Simulation summary

crystal & symmetry & system & method & remark & result & experimental value \\
\hline
RbGeF$_3$ & Pna2$_1$, orthorhombic & - & a switching path (energies and Berry phases in r2SCAN) & - & ideal polarisation reversal field 14.9 MV/cm & - \\
sulfur tetrafluoride (SF$_4$) & Fdd2, orthorhombic & - & HSE06 & - & theoretical electronic band gap 6.56 eV & - \\
K$_3$B$_2$As$_3$ & Cmcm, orthorhombic & - & HSE06 & - & net magnetization 0.00 μB/atom & - \\
bismuth tantalate (BiTaO$_4$) & C2/c, monoclinic & - & HSE06 & - & theoretical electronic band gap 4.15 eV & BiTaO4 (phase not stated): band gap = 2.7 eV \\
Na$_2$BaAgCd$_2$P$_3$ & C222$_1$, orthorhombic & - & r2SCAN & - & ΔH$_f$ -0.54 eV per atom & - \\
Ba$_2$Mg$_3$F$_{10}$ & C2/m, monoclinic & temperature: 300 & Boltzmann equation in r2SCAN & - & directionally averaged lattice thermal conductivity κ$_L$ at room temperature from the r2SCAN phonon BTE 1.72 W/(m K); minimum over directions of the lattice thermal conductivity κ$_l$ at room temperature from r2SCAN Boltzmann transport 1.42 W/(m K); κ$_L$,max/κ$_L$,min at room temperature (r2SCAN, BTE) 1.34; mean relative phonon linewidth at room temperature (r2SCAN) 4.2 %; off-diagonal fraction κ$_{OD}$/κ$_L$ at room temperature (BTE, r2SCAN) 39.00 % & - \\
scandium oxide (Sc$_2$O$_3$) & Pbcn, orthorhombic & temperature: 300 & r2SCAN & - & lattice thermal conductivity along the most conductive direction at room temperature (BTE, r2SCAN) 10.00 W/(m K); Tr(κ$_L$)/3 of the isotopically pure material at room temperature (BTE, r2SCAN functional) 9.41 W/(m K); Γ$_{4ph}$/Γ$_{total}$ of heat-carrying phonons at room temperature (r2SCAN, BTE) 3.2 %; r2SCAN BTE mean free path Λ$_{50}$ at 50% thermal conductivity accumulation at room temperature 37.6 nm; aa component of the lattice thermal conductivity tensor at room temperature (BTE with r2SCAN force constants) 9.24 W/(m K); r2SCAN lattice thermal conductivity κ$_L$ in the b direction at room temperature from the phonon Boltzmann equation 10.00 W/(m K) & Sc2O3 (Ia-3): thermal conductivity = 16.5 W/(m K) (295 K) \\
TiNb$_5$InSb & Pmm2, orthorhombic & - & r2SCAN & - & ΔH$_f$ -0.21 eV per atom & - \\
Ca$_8$Cr$_3$RhV$_4$O$_{24}$ & P$\bar{1}$, triclinic & - & r2SCAN & the magnetic order is undecided & maximum local magnetic moment 2.21 μB; volume magnetization μ$_{0M}$ 0.08 T; energy of the lowest non-ferromagnetic order relative to the ferromagnetic state -37 meV per magnetic atom & - \\
Ir$_2$SiS$_3$ & P2$_1$, monoclinic & temperature: 300 & Boltzmann equation in PET-MAD, on a structure that the potential relaxed and DFT didn't & - & average lattice thermal conductivity at room temperature from the Boltzmann transport equation with a machine-learned potential 10.14 W/(m K); lattice thermal conductivity along the most conductive direction at room temperature from the Boltzmann transport equation with a machine-learned potential 11.55 W/(m K); lattice contribution to the thermal conductivity at room temperature, minimized over direction (Boltzmann equation, ML interatomic potential) 7.99 W/(m K); anisotropy factor κ$_{lat}$(max)/κ$_{lat}$(min) at room temperature from the BTE with MLIP force constants 1.45; average isotopically pure lattice thermal conductivity at room temperature (BTE, machine-learning potential) 10.22 W/(m K); average phonon linewidth as a percentage of frequency at room temperature from a BTE calculation with a machine learning potential (MLP) 1.12 % & - \\
Ta5W2Mo2B2 & Cmmm & - & r2SCAN & - & G 135 GPa; E 348 GPa & - \\
Ca$_2$OBr$_2$ & Ibam, orthorhombic & - & HSE06 & - & theoretical direct band gap 5.19 eV & - \\
AlVO$_2$(OH)$_2$ & C2/m, monoclinic & temperature: 300 & r2SCAN+rVV10 & - & Γ$_{4ph}$/Γ$_{total}$ of heat-carrying phonons at room temperature (r2SCAN, BTE) 3.5 %; r2SCAN BTE mean free path Λ$_{50}$ at 50% thermal conductivity accumulation at room temperature 79.3 nm & - \\
barium arsenate (Ba$_3$(AsO$_4$)$_2$) & R$\bar{3}$m, rhombohedral & (0001) face & r2SCAN & - & ionization potential 4.88 eV & - \\
KGaTe$_2$ & I4/mcm, tetragonal & - & r2SCAN & - & bulk modulus K 21 GPa & - \\
cadmium tin phosphide (CdSnP$_2$) & P$\bar{4}$m2, tetragonal & temperature: 300, grain: 20 & Boltzmann equation in PET-MAD, on a structure that the potential relaxed and DFT didn't & - & κ$_C$/(κ$_P$ + κ$_C$) at room temperature (phonon BTE, ML potential) 0.12 %; proportion of heat-carrying phonon scattering due to 4-phonon interactions at room temperature (Peierls-Boltzmann equation, machine-learning force field) 19.9 %; Λ at κ$_{cum}$/κ$_L$ = 0.5 (MLP-based phonon BTE, 300 K) 214.8 nm; 300 K lattice thermal conductivity (LTC) along a from the Peierls–Boltzmann equation using a machine-learned potential 21.04 W/(m K); MLIP-BTE κ$_l$ ∥ b at room temperature 21.04 W/(m K); κ$_L$,c(300 K) from MLIP + phonon BTE 19.71 W/(m K) & CdSnP2 (chalcopyrite, I-42d): thermal conductivity = 14 W/(m K) (300 K) \\